Computed values

Q: What does DFT (r2SCAN) give for a neutral H interstitial in Hf2Au (I4/mmm) (under -0.75% of biaxial strain in the (001) plane, 27-atom cell)?
A: The density of states within about 0.4 eV of the Fermi level is 0.436 states/eV per atom.

Task: estimate the DFT (PBE) result for Sc$_2$Pt$_3$Si$_2$(010) (Pbam) (thickness t = 8.7 Å).
Answer: mean distance to the nearest neighbour 2.553 Å, distance between the film's outermost nuclei 7.198 Å and shortest distance between two atoms 2.403 Å

Q: What does PW91 give for B2 nickel monoaluminide(110) (Pm$\bar{3}$m) (thickness t = 10.1 Å) (remark: doubtful: it includes the strain energy of another functional's geometry)?
A: The surface energy is 1.48 J/m².

Q: What does hybrid DFT (HSE06) give for a freestanding sheet of tungsten ditelluride (WTe$_2$)?
A: The theoretical widest gap near the Fermi level is 1.738 eV and the theoretical gap between filled and empty levels is 1.738 eV.

Q: What does DFT (r2SCAN) give for BaNi$_2$Al$_9$ (P6/mmm)?
A: The density of states within about 0.4 eV of the Fermi level is 0.325 states/eV per atom.

Task: estimate the hybrid DFT (HSE06) result for the (11$\bar{2}$0) surface of lutetium fluoride (LuF$_3$) (P$\bar{3}$m1) (thickness t = 7.7 Å).
Answer: theoretical smallest direct gap 8.832 eV

Q: What does DFT (PBEsol) give for the (110) surface of InN (F-43m) (5.3 Å film)?
A: The mean distance to the nearest neighbour is 2.088 Å, the distance between the film's outermost nuclei is 3.647 Å and the shortest distance between two atoms is 2.060 Å.

Q: What does DFT (PBE) give for D03 trimanganese silicide(110) (thickness t = 6.0 Å)?
A: The magnetic moment is 1.08 μB per atom.

Task: estimate the DFT (PBEsol) result for KLiZnS$_2$ (I$\bar{4}$m2).
Answer: lattice constant a 3.908 Å, lattice constant c 13.08 Å, density 2.919 g/cm³, mean distance to the nearest neighbour 2.573 Å and shortest distance between two atoms 2.375 Å

Task: estimate the DFT (r2SCAN) result for Pd$_5$Au$_3$ (I4/mmm) (remark: doubtful: it includes the strain energy of another functional's geometry).
Answer: energy of mixing from Au and Pd in the Fm-3m structure -93.71 meV/atom

Q: What does vdW-DF-C09 give for hexagonal molybdenum phosphide?
A: The density of states within about 0.2 eV of the Fermi level is 0.380 states/eV per atom and the mean Fermi velocity is 6.347 10⁵ m/s.

Q: What does DFT (r2SCAN) give for Nb substituting for W in W (Im-3m) (6.25% Nb)?
A: The lattice constant a is 3.176 Å, the mean distance from the doped site to its 8 nearest neighbours is 2.761 Å and the change in volume per atom is 0.678 %.

Q: What does DFT (r2SCAN) give for Ta substituting for W in WMoO6 (P4mm) (1 in 4) (remark: doubtful: the cell's symmetry or starting geometry may have kept it from a lower structure)?
A: The theoretical widest gap near the Fermi level is 0.824 eV and the theoretical gap between filled and empty levels is 0.000 eV.

Q: What does DFT (PBEsol) give for TiNbSi$_4$(010) (Amm2) (thickness t = 3.5 Å)?
A: The work function is 4.70 eV.

When SiO2 (amorphous) is measured, the mean surface energy is 0.26 J/m² (296 K, total surface energy, anhydrous, heat of solution).
Task: estimate the PW91 result for the (001) surface of low cristobalite (silica) (thickness t = 8.8 Å) (remark: doubtful: it includes the strain energy of another functional's geometry).
Answer: surface energy 1.89 J/m²

Q: What does DFT (r2SCAN) give for NaLiNb$_2$O$_6$ (R3) (remark: doubtful: it includes the strain energy of another functional's geometry)?
A: The formation energy is -2.77 eV per atom.

Q: What does PBE+D3(BJ) give for a neutral niobium antisite on the molybdenum site (site 2 of 3) in NbMo$_3$S$_7$Se (P3m1) (relative to the pure elements, supercell of 36 atoms)?
A: The formation energy is -0.61 eV.

Measurements on bulk Si (adamantine, Fd-3m) find a band gap of 1.12 eV (300 K).
Task: estimate the SCAN result for diamond cubic silicon(001) (Fd$\bar{3}$m) (6.8 Å film with H-terminated surfaces).
Answer: theoretical band gap 1.97 eV

Measurements on ZnTe (F-43m) find a band gap of 2.2 eV (approximate).
Task: estimate the DFT (PBEsol) result for ZnTe (F-43m).
Answer: theoretical band gap 1.03 eV

When undoped Si3N4 (cubic spinel, Fd-3m) is measured, the band gap is 4.8 eV (powder, soft X-ray absorption and emission spectroscopy).
Q: What does hybrid DFT (HSE06) give for a neutral vacancy on the silicon sublattice in beta-silicon nitride (P6$_3$/m) (28 atoms per supercell) (remark: doubtful: differences from other cells or methods may come from unequal k-meshes, smearings or other settings)?
A: The theoretical widest gap near the Fermi level is 4.195 eV, the net spin moment of the cell is 2.001 μB and the largest spin moment on one atom is 0.778 μB.

Task: estimate the DFT (r2SCAN) result for ordered In$_{0.75}$Ga$_{0.25}$Sb (P$\bar{4}$3m).
Answer: bulk modulus 42 GPa

In experiments on ZnO (P63mc), the electron affinity is 4.3 eV (n-type).
Q: What does DFT (PBE) give for B3 zinc oxide(110) (thickness t = 11.5 Å)?
A: The electron affinity is 4.91 eV.

In experiments on CdS (P63mc), the electron affinity is 4.5 eV (approximate value).
Task: estimate the DFT (r2SCAN) result for wurtzite cadmium sulfide(11$\bar{2}$0) (P6$_3$mc) (thickness t = 10.3 Å).
Answer: electron affinity 4.15 eV

Task: estimate the PW91 result for a neutral nitrogen interstitial defect in Cu$_3$Au$_5$ (I4/mmm) (32 atoms per supercell).
Answer: density of states within about 0.4 eV of the Fermi level 0.296 states/eV per atom